Within r2SCAN+rVV10, Al2FeNiS5 (R3m, no. 160) is found to have a magnetic moment of 0.22 μB/atom. Within r2SCAN+rVV10, ZnBeSb2 (P42/mmc, no. 131) is found to have a magnetic moment of 0.00 μB/atom. Mn4BaF12 (P4/mmm, no. 123) was studied in r²SCAN, where its calculated energy band gap equals 0.00 eV. NaZnSb (P4/nmm) was studied in r2SCAN+rVV10, where its V/N equals 23.8 A^3/atom. Experimentally, it has a volume of 24.61 Å³/atom (diffraction). WScMgNaO6 (P21, no. 4) was studied in r2SCAN, at 300 K with vibrations, where its mean atomic volume at T = 300 K (r²SCAN, lattice vibrations included) equals 10.94 A^3/atom. Ni2Gd2O5 (P21/m, no. 11) was studied in r2SCAN+U, where its ΔEf equals -2.51 eV per atom. Within PBEsol, Ga4Zn2FeLa (P-4m2, no. 115) is found to have an incompressibility of 87 GPa. Within r2SCAN+rVV10, Y2SbO5 (P21, no. 4) is found to have a magnetic moment of 0.00 μB/atom. Co9LaSi4 (I4/mcm, no. 140) was studied in r²SCAN, where its crystal density equals 7.49 g cm⁻³, its E_hull (compound itself excluded from the hull) equals -15 meV atom⁻¹, its cohesive energy Ec equals 5.04 eV per atom and its total DOS at the Fermi energy equals 0.39 per eV per atom. Within r2SCAN+U, Be2VP2O8 (P-3c1, no. 165) is found to have a largest atomic magnetic moment of 2.37 μB, a μ_0M_s of 0.00 T and an energy advantage of parallel spin alignment over the best alternative arrangement of -2 meV per magnetic atom. Within r²SCAN, the Be3RuCo2 (1 0 -1) surface (C2/m, no. 12) is found to have a vacuum work function of 4.38 eV. Within r²SCAN, Be4CN (R-3m, no. 166) is found to have a ΔEf of -0.39 eV per atom. Tc2Al (I4/mmm) was studied in r²SCAN, where its crystal density equals 8.87 g cm⁻³, its E_hull (compound itself excluded from the hull) equals -112 meV atom⁻¹, its cohesive energy Ec equals 5.83 eV per atom and its total DOS at the Fermi energy equals 0.57 per eV per atom. In experiments on it, the density is 8.895 g/cm³ (X-ray). CaCO3 (R3m, no. 160) was studied in HSE06, where its calculated energy band gap equals 6.15 eV. Within r2SCAN+rVV10, Mo3PN4 (R3m, no. 160) is found to have a V/N of 10.4 A^3/atom. TaCrO4 (I41md, no. 109) was studied in r2SCAN+U, where its crystal density equals 7.54 g cm⁻³.